Simulation summary

Formula, Symmetry, Case, experimental value, Functional, Remark, Result
Mg4Pb, P-3m1, -, -, DFT-PBEsol, -, wavenumber of the lowest-lying optical phonon at the Brillouin zone centre (negative if imaginary) 44.14 cm⁻¹
Ba₂MgAgAl₄, C2/m, +1.6% [010] uniaxial strain, -, DFT-PBEsol, doubtful, E_strain 1.435 meV/atom
CaReF₆, R3̄, -1.6% [0001] uniaxial strain, -, DFT-PBEsol, doubtful: the cell may not be fully relaxed, average volume per atom 18 Å³/atom
InB4N2P3, R3m, -, -, rev-vdW-DF2, -, formation energy from the elements -0.2 eV/atom
Mg₃HfTi₂Ag₆, Cmmm, -, -, DFT-r2SCAN, -, first-shell Mg bond distance (max.) 3.087 Å
Ir₄AgCu, Amm2, -1.2% [010] uniaxial strain, -, DFT-PBEsol, -, average volume per atom 14 Å³/atom
In₃BP₄, Amm2, -, -, DFT-HSE06, -, theoretical minimum direct band gap 0.713 eV
Cd₆STe₅, P3m1, -, -, DFT-PBEsol, -, formation energy from the elements -0.4 eV/atom
MgIr₂O₆, P4̄2₁m, -, -, DFT-PBEsol, -, formation energy from the elements -1.2 eV/atom
BiTe, P6₃/mmc, -, "BiTe (P-3m1): formation enthalpy = -34 kJ/mol (298 K, EMF of concentration cells)", DFT-r2SCAN, -, formation energy from the elements 0.0 eV/atom
Co2NiCu, P4mm, -, -, PET-OMat-S (machine-learned potential), -, wavenumber of the lowest-lying optical phonon at the Brillouin zone centre (negative if imaginary) 142.7 cm⁻¹
Pb₂SnMgTe₄, R3̄m, -, -, DFT-r2SCAN, -, effective mass of electrons 0.17 m_0
Pu₂O₂S, P3̄m1, +1.6% [0001] uniaxial strain, unstrained Pu2O2S (P-3m1): volume = 18.13 Å³/atom (diffraction), DFT-PBEsol, -, average volume per atom 17 Å³/atom
Au₄Ag₃In₃Sn₂, R3m, -, -, PET-OMat-S (machine-learned potential), without LO-TO splitting, highest Γ-point phonon frequency 138 cm⁻¹
Pt₄GeTe₅, R3̄m, -, -, DFT-PBEsol, -, wavenumber of the lowest-lying optical phonon at the Brillouin zone centre (negative if imaginary) 44.84 cm⁻¹
TiRh₇, Fm3̄m, "biaxial ε_∥ = +2%, (110) plane", -, DFT-r2SCAN, -, average volume per atom 14 Å³/atom
Sc₂AlSi₂, Immm, -, -, GAM, -, formation energy from the elements -0.6 eV/atom
Rh₂Mg₂Sn, P3̄m1, -, -, DFT-HSE06, -, theoretical bandgap 0.0 eV
La9Co2NiBi3, P-3m1, +1.2% uniaxial strain along [1-100], -, DFT-r2SCAN, -, average volume per atom 31 Å³/atom
Ba2HgAs2, Cmc21, -, -, MS1, -, theoretical bandgap 0.4 eV
CsMg₂I₅, C2, -, -, HSE12+SOC, -, theoretical minimum direct band gap 4.633 eV
Ti₃VCrN₅, R3m, -, -, PET-OMat-S (machine-learned potential), -, single-crystal elastic constant C44 167.5 GPa; Poisson's ratio (Hill) 0.264; polycrystalline P-wave velocity 8.827 km/s; transverse elastic wave velocity in the polycrystal 5.001 km/s; Debye temperature from elastic wave velocities 788.6 K
C₅FeO₅, C2/c, at p = 1.5 GPa, -, DFT-PBEsol, -, theoretical minimum direct band gap 3.538 eV
Sc₆Bi₂SbTe₃, C2/m, "biaxial ε_∥ = -1.5%, (001) plane", -, r2SCAN+SOC, -, average volume per atom 26 Å³/atom
CdHg₄Se₃STe, C222₁, "biaxial ε_∥ = +2%, (010) plane", -, DFT-PBEsol, -, average volume per atom 29 Å³/atom
Ba₂Os₃O₈, C2/m, -, -, PET-OMat-S (machine-learned potential), -, average volume per atom 16 Å³/atom
B₂O₃-I, -, -3% [0001] uniaxial strain, -, DFT-r2SCAN, doubtful, directionally averaged hole effective mass (harmonic mean) 3.589 m_0
InCuAl₂O₄, P6̄m2, -1.5% [112̄0] uniaxial strain, -, DFT-PBEsol, -, wavenumber of the lowest-lying optical phonon at the Brillouin zone centre (negative if imaginary) 57.93 cm⁻¹
CaTiIrAl, P4/nmm, "biaxial ε_∥ = -1%, (110) plane", -, DFT-r2SCAN, -, E_strain 2.350 meV/atom; average in-plane stress (σ_xx + σ_yy)/2 (tensile > 0) -2.028 GPa
Mg₃Pd₄Ga₂, P3̄m1, -, -, PET-MAD-S 1.6 (machine-learned potential), -, single-crystal elastic constant C44 34.22 GPa; Poisson's ratio (Hill) 0.362; polycrystalline P-wave velocity 4.367 km/s; transverse elastic wave velocity in the polycrystal 2.033 km/s; Debye temperature from elastic wave velocities 274.2 K
Fe₃Pt₈, C2/m, -, -, PBEsol+SOC, -, magnetic moment 1.0 Bohr magnetons per atom
CsRbSnI6, P4/nmm, -, -, HSE12, doubtful: it includes the strain energy of another functional's geometry, energy relative to the ordered F4̄3m structure -0.837 meV/atom